## InGaS2Te [Cc]
r2SCAN+D3(BJ) results
enthalpy of formation: -0.66 eV atom⁻¹

## YB2C2 [P4/mbm]
DFT (r2SCAN) results
enthalpy of formation: -0.59 eV atom⁻¹

## MgHfRh₄Zn₂ [P4/mmm, #123]
hybrid DFT (HSE06) results
remark: doubtful: it includes the strain energy of another functional's geometry
enthalpy of formation: -0.86 eV atom⁻¹

## La₃In₂Ge [P3̄m1, #164]
MACE-MPA-0 (machine-learned potential) results
enthalpy of formation: -0.58 eV atom⁻¹

## RbGaIn₂Cl₆ [R3, #146]
hybrid DFT (HSE06) results
enthalpy of formation: -1.23 eV atom⁻¹

## Ba₄Mg₂CuAuSn₄ [Imm2, #44]
PET-OMat-S (machine-learned potential) results
enthalpy of formation: -0.51 eV atom⁻¹

## CdGeAsP [I2₁2₁2₁, #24]
DFT (r2SCAN) results
enthalpy of formation: -0.16 eV atom⁻¹

## titanium monosulfide (TiS) [Cmcm, #63]
DFT (PBEsol) results
enthalpy of formation: -1.61 eV atom⁻¹
measured: TiS (P63/mmc): formation enthalpy = -269.8 kJ/mol (thermochemical tables of Kubaschewski et al.)

## YAgSe₂ [P2/m, #10]
DFT (r2SCAN) results
enthalpy of formation: -1.43 eV atom⁻¹

## Pb3Zn2SeTe4 [R3m]
DFT (r2SCAN) results
enthalpy of formation: -0.40 eV atom⁻¹

## RuGa₂Al₆ [P6̄2m, #189]
rev-vdW-DF2 results
remark: doubtful: it includes the strain energy of another functional's geometry
enthalpy of formation: -0.20 eV atom⁻¹

## Ca3Hf2PbO9 [P-3m1]
r2SCAN+rVV10 results
enthalpy of formation: -2.93 eV atom⁻¹

## Zn6HfO8 [Fm-3m]
MACE-MPA-0 (machine-learned potential) results
enthalpy of formation: -1.79 eV atom⁻¹

## RuIrGe₂ [Pmc2₁, #26]
hybrid DFT (HSE06) results
enthalpy of formation: -0.44 eV atom⁻¹

## ordered Cd₀.₂₅Zn₀.₇₅Se₀.₇₅Te₀.₂₅ [Pmm2, #25]
revTPSS results
remark: doubtful: it includes the strain energy of another functional's geometry
enthalpy of formation: -0.53 eV atom⁻¹

## Sc2SbTe [R-3m]
hybrid DFT (HSE06) results
enthalpy of formation: -1.23 eV atom⁻¹